Computed values

[r2SCAN meta-GGA] ZrSe2 (Pca21): formation energy from the elements = -1.43 eV atom⁻¹
[r2SCAN meta-GGA] In5Sn (R32): cell volume per atom = 26.6 Å3/atom
[RPBE] rhombohedral Ge3 N8 Si3 (R3), uniaxial strain ∥ [0001]: +1.5%: electron effective mass = 0.33 m_0
[GGA-PBEsol] monoclinic Hf1 O4 Zr1 (Pc), ε_biax = -0.8% in the (001) plane: direction-averaged hole mass mh (harmonic mean) = 1.942 m_0, energy relative to the unstrained structure = 2.021 meV/atom, ⟨σ∥⟩ (tension positive) = -3.336 GPa
[GFN1-xTB (tight binding)] orthorhombic Al1 B7 N8 (Cmm2): calculated smallest valence-to-conduction band gap at the same k-point = 2.537 eV
[Tersoff (force field)] bct Si (I4/mmm) (remark: without LO-TO splitting): highest phonon wavenumber at q = 0 (without LO–TO splitting) = 583 cm^-1; vs expt.: Si (Fd-3m): highest zone-centre phonon 521 cm⁻¹ (at room temperature, by Raman spectroscopy)
[r2SCAN meta-GGA] BeIn2P2S (P-6m2): cell volume per atom = 22.8 Å3/atom
[GGA-PBE] Cd2 Cl3 I5 Mg2, sheet, biaxial in-plane strain ε = +1%: calculated smallest valence-to-conduction band gap at the same k-point = 2.279 eV
[GGA-PBEsol] Ba2NdSbO6 (R-3), -3.6% uniaxial strain along [0001]: net magnetization = 0.30 μ_B/atom
[GGA-PBE] trigonal Ge2 Se3 Sn1 (P3m1): cell volume per atom = 25.1 Å3/atom
[r2SCAN meta-GGA] rhombohedral N2 W1 Zr1 (R-3m): DOS within ~0.2 eV of EF = 0.439 states/eV per atom, average band velocity magnitude at EF = 6.312 10⁵ m/s
[SevenNet-0 (machine-learned potential)] tetragonal Ba2 Ca1 O9 Ti3 (P4/mmm), ε_biax = +1% in the (001) plane: cell volume per atom = 12.8 Å3/atom